Simulation summary

crystal, symmetry, system, measured, functional, result
Rb2 Si1 Te4 Zn1, #121, -, -, r2SCAN meta-GGA, bulk modulus 20 GPa
N5 Tb4 Zr2, #12, -, -, r2SCAN meta-GGA, bulk modulus 169 GPa
Na2 S12 Zn11, #137, -, -, r²SCAN+rVV10, density 3.96 g/cm³; energy above competing phases 14 meV/atom; cohesive energy 3.31 eV/atom
Al1 Cs4 In3 P8 Si2, #23, -, -, r²SCAN+rVV10, net magnetic moment 0.00 μB/atom
B6 Nb1 Ta2, #191, -, -, r2SCAN meta-GGA, formation energy -0.71 eV/atom
B1 Ir3, #194, "(0001)-oriented surface, slab: large", -, r2SCAN meta-GGA, adsorption energy of N by r2SCAN -1.11 eV; adsorption energy of O by r2SCAN -0.09 eV; adsorption energy of N less that of O by r2SCAN -1.02 eV
Br5 Cu2 V1, #8, -, -, r2SCAN meta-GGA, volume 25.2 Å³/atom
MoIr2, Immm, -, -, r2SCAN meta-GGA, net magnetic moment 0.00 μB/atom
BeB12H12, C2/c, -, -, r2SCAN meta-GGA, net magnetic moment 0.00 μB/atom
Ba2 O4 Ti1, #139, -, Ba2 O4 Ti1 (P21/c): formation enthalpy -3.333 eV/atom (298 K), HSE06 hybrid DFT, formation energy -3.09 eV/atom
Cd1 Rh1 Sn1, #216, -, -, r2SCAN meta-GGA, bulk modulus 109 GPa
LaRuOsSi2, Cmme, (100) surface, -, r2SCAN meta-GGA, surface energy 1.38 J/m2
Mg3 Pd2 Te1, #139, -, -, r2SCAN meta-GGA, formation energy -0.68 eV/atom
Sc4Cr5MoO24, Cmm2, -, -, r²SCAN+rVV10, formation energy -2.43 eV/atom
Cu17AlP9, I-4m2, -, -, r2SCAN meta-GGA, formation energy -0.11 eV/atom
Sr3Bi2O, Cmcm, -, -, r²SCAN+rVV10, shear modulus 23 GPa; Young's modulus 59 GPa
O2 W1, #87, -, O2 W1 (P21/c): volume 11.09 Å³/atom (diffraction), r2SCAN meta-GGA, volume 12.6 Å³/atom
Co2 Mo2 Nb8 Pt3, #6, -, -, r2SCAN meta-GGA, shear modulus 99 GPa; Young's modulus 258 GPa
Ba2 P2 Se6, #14, -, -, "r²SCAN+U ΔSCF, scaled to measurement", estimated energy of Ce³⁺'s lowest 4f-5d absorption 3.14 eV
B20 In1 Ni21, #221, -, "volume 8.76 Å³/atom (80 K, diffraction)", r2SCAN meta-GGA, volume 8.6 Å³/atom
Ba1 Be1 Ge1 O4, #14, -, -, HSE06 hybrid DFT, computed band gap 5.88 eV
In3 N2, #156, -, -, DFT (PBEsol), net magnetic moment 0.00 μB/atom
Ag8 Al6 Cd1 F32 Tc1, #2, (0 2 1̄)-oriented surface, -, r2SCAN meta-GGA, surface energy 0.50 J/m2
O5 Se2 Zn1, #60, -, "formation enthalpy -888.3 kJ/mol (single crystal, 298.15 K, solution calorimetry)", r²SCAN+rVV10, formation energy -1.06 eV/atom
Co3 Ni2 Pt1, #5, -, -, r2SCAN meta-GGA, net magnetic moment 1.26 μB/atom
Ga1 Ge1 Tc1, #63, -, -, DFT (PBEsol), formation energy -0.31 eV/atom
O4 Rb1 Sc19 Zr4, #187, -, -, r2SCAN meta-GGA, volume 21.1 Å³/atom
WSi2, Fddd, (011) surface, -, r2SCAN meta-GGA, surface energy 1.95 J/m2
Pb4O3Br2, Ccce, -, -, HSE06+D3, computed least direct gap 2.24 eV; computed band gap with spin-orbit coupling 2.14 eV; density 8.35 g/cm³; energy above competing phases 13 meV/atom
As2 Mg3 O8, #14, (1 0 0)-oriented surface, -, r2SCAN meta-GGA, surface energy 0.90 J/m2
Ga2 Ho1 Pd1, #63, "(0 1 0)-oriented surface, terminated at a different atomic plane", -, r2SCAN meta-GGA, work function 4.44 eV
Al2 Li1 Mg2 P1 Te4, #4, -, -, HSEsol, computed least direct gap 3.21 eV; density 3.82 g/cm³; energy above competing phases 45 meV/atom